compound & symmetry & observed & theory & remark & energy of formation [eV/atom] \\
\hline
TiPdZnAl & F-43m & - & OFR2 & - & -0.51 \\
Rh2Ir & Immm & - & DFT (LDA) & doubtful: it includes the strain energy of another functional's geometry & 0.00 \\
LuLaSe$_{3}$ & Pnma & - & DFT-HSE06 & doubtful: it includes the strain energy of another functional's geometry & -2.18 \\
calcio-olivine (Ca$_{2}$SiO$_{4}$) & - & formation enthalpy -2318 kJ/mol (γ (calcium olivine), 298 K) & DFT-r2SCAN & - & -3.33 \\
Ir2Cu2Ag & C2/m & - & DFT-HSE06 & - & 0.11 \\
Zn$_{2}$Mg$_{3}$Se$_{2}$Te$_{3}$ & R3m & - & DFT-r2SCAN & - & -0.95 \\
Ga$_{2}$Al$_{3}$CoNb$_{3}$ & P$\bar{6}$2m & - & DFT (LDA) & doubtful & -0.39 \\
Sr2Ge4Te5S & C2/m & - & r2SCAN+rVV10 & doubtful: it includes the strain energy of another functional's geometry & -0.64 \\
Al$_{3}$PtNb$_{2}$ & Cmmm & - & DFT-HSE06 & - & -0.69 \\
AlCuNi$_{2}$ & I4/mmm & AlCuNi2 (alloy, Pm-3m): formation enthalpy -155.6 kJ/mol, or -0.4032 eV/atom (high-temperature direct reaction calorimetry) & DFT-HSE06 & doubtful: it includes the strain energy of another functional's geometry & -0.39 \\
InTlSr$_{2}$Br$_{6}$ & R3 & - & MACE-MPA-0 (machine-learned potential) & - & -1.74 \\
Ga$_{4}$SbP$_{3}$ & P$\bar{4}$3m & - & DFT-r2SCAN & - & -0.39 \\
HfSc$_{2}$O & P6$_{3}$/mmc & - & SevenNet-0 (machine-learned potential) & doubtful: it relaxed to a cell whose proportions differ from the given one's by over 8% & -1.53 \\
Sr4Pd4SbAs3 & Imm2 & - & DFT-HSE06 & - & -1.09 \\
RuLa$_{2}$Ge & Amm2 & - & DFT-PBEsol & - & -0.53 \\
HgCdMg$_{2}$Se$_{4}$ & Pm & - & DFT-PBEsol & - & -0.71 \\